Computed values

VAu4 (I4/mmm) by PBEsol (remark: without LO-TO splitting) => top optical phonon 251 cm-1
tetragonal Nb4TiMo3 (P4/mmm, #123) by PBEsol => volume 16.4 Å³/atom
HfTiB4 (P6/mmm) by AM05 => energy of formation -1.11 eV/atom
monoclinic GaAl5Sb5As (Cm, #8) by PET-OMAD-S (machine-learned potential) => shear modulus (Hill average) 29.27 GPa, Young's modulus (Hill average) 74.17 GPa, Poisson's ratio (Hill average) 0.267, Vickers hardness (empirical estimate) 4.420 GPa, longitudinal speed of sound in a polycrystal 4.573 km/s, transverse speed of sound in a polycrystal 2.579 km/s
hexagonal BaRh2Ga3 (P6/mmm, #191) by r²SCAN+SOC => density of states within about 0.2 eV of the Fermi level 0.691 states/eV per atom
tetragonal Nb3Ni2 (I4/mmm, #139) by PBEsol (remark: without LO-TO splitting) => top optical phonon 240 cm-1
orthorhombic AuCa (Cmcm, #63) by HSE06 => density of states within about 0.2 eV of the Fermi level 0.477 states/eV per atom
orthorhombic Rb2Na2Mg3ZnAs4 (Fmm2, #42) by r²SCAN => volume 26.4 Å³/atom
trigonal RbLiTeI6 (P312, #149) by HISS => volume 46.0 Å³/atom
monoclinic RuPSe (P21/c, #14) by CAM-B3LYP => calculated smallest direct gap 4.156 eV
ScSH (P-6m2) by HSE06 => calculated smallest direct gap 1.715 eV
orthorhombic Ca2FeO3 (Immm, #71) by HSE06 (remark: not the ground state) => energy of formation -2.47 eV/atom
tetragonal VTi3C2N2 (P4/mmm, #123) by GFN1-xTB (tight binding) (remark: without LO-TO splitting) => top optical phonon 600 cm-1
tetragonal CsCl2 (I4/mmm, #139), under uniaxial strain of -1.5% in the [100] direction by AM05 => volume 40.9 Å³/atom
orthorhombic ordered ZnS0.4Se0.6 (Imm2, #44), under uniaxial strain of -2.4% in the [010] direction by HSE06 => calculated band gap 2.69 eV; vs observed: ZnS0.4Se0.6 (alloy, F-43m): band gap 2.83 eV (film, optical transmittance)
orthorhombic MgZnGeO4 (Imma, #74) by PET-OMat-S+D3(BJ) (machine-learned potential) (remark: without LO-TO splitting) => top optical phonon 686 cm-1
tetragonal BaNi2Si2O7 (I4/mmm, #139) by HSE06 (remark: not the ground state) => volume 9.9 Å³/atom
Ti6CN5 (P-31m) by PBEsol+DMFT => largest lasting moment of a d shell in the paramagnet 0.066 μB, largest instantaneous moment of a d shell 1.449 μB, mass enhancement of the quasiparticles 1.137
rhombohedral Pb2Zn5S5Te2 (R3m, #160), with the lattice vectors of Cd2Zn5S5Te2 by r²SCANh+SOC => calculated band gap 0.89 eV
delafossite YCuO2 (R-3m, #166), under uniaxial strain of -2% in the [11-20] direction by LDA => energy relative to the unstrained cell 2.972 meV/atom, uniaxial stress, positive in tension -3.155 GPa
orthorhombic CsIO3 (Pmn21, #31) by PBEsol (remark: without LO-TO splitting) => top optical phonon 766 cm-1
tetragonal Rb2TeBr4 (I4/mmm, #139), with the lattice vectors of Rb2SeBr4 by LDA (remark: without LO-TO splitting) => top optical phonon 177 cm-1
cubic Mg6GeO8 (Fm-3m, #225), -1.5% (001) biaxial strain by PBEsol (remark: without LO-TO splitting) => top optical phonon 609 cm-1
cubic MgYNiCu (F-43m, #216) by PBEsol => bulk modulus 85 GPa
tetragonal PtAlSi (P4/nmm, #129), with the lattice vectors of PtGaSi by HSE03+SOC => calculated band gap 0.00 eV
monoclinic Bi2O3, at 15 GPa by HSE06 => calculated smallest direct gap 3.105 eV; vs observed: Bi2O3 (β, tetragonal, P-421c) at ambient pressure: band gap 2.58 eV
rhombohedral In2Ga2N3Sb (R3m, #160), at 16 GPa by r²SCAN+SOC (remark: doubtful) => density of states within about 0.2 eV of the Fermi level 0.156 states/eV per atom
BaAg2Si2 (I4/mmm), on the lattice of BaAg2Ge2 by r²SCAN-L => density of states within about 0.2 eV of the Fermi level 0.373 states/eV per atom
monoclinic Sc2In2YN5 (C2/m, #12) by GAM (remark: doubtful) => hole mass (harmonic mean over directions) 0.728 m_e
MgCd2HgTe4 (P-42m) by SG4 => volume 34.0 Å³/atom
rhombohedral Al4Te2SeS (R3m, #160) by rVV10 => volume 27.8 Å³/atom
trigonal CsLaTe2O8 (P-3m1, #164) by r²SCAN => calculated band gap 3.64 eV